Simulation summary

| compound | symmetry | functional | bulk modulus B$_0$ [GPa] | observed |
|---|---|---|---|---|
| PtGe32Si31 | P-43m | DFT-r2SCAN | 82 | - |
| NiO$_6$SrTe | P312, No. 149 | r²SCAN+U | 112 | - |
| SbTi$_8$ | I4/mmm, No. 139 | DFT-r2SCAN | 117 | - |
| Ca2Sb2O7 | Fd-3m | DFT-r2SCAN | 164 | Ca2Sb2O7 (Imma): bulk modulus 154.6 GPa (295 K, high-pressure X-ray diffraction to 9.23 GPa) |
| Al$_4$C$_5$Hf$_2$ | R$\bar{3}$m, No. 166 | DFT-r2SCAN | 198 | - |
| CaHfSb2 | R-3m | DFT-PBEsol | 61 | - |
| N$_6$YZr$_4$ | C2/m, No. 12 | r²SCAN+rVV10 | 200 | - |
| Li$_7$O$_6$Ta | R3, No. 146 | DFT-r2SCAN | 103 | - |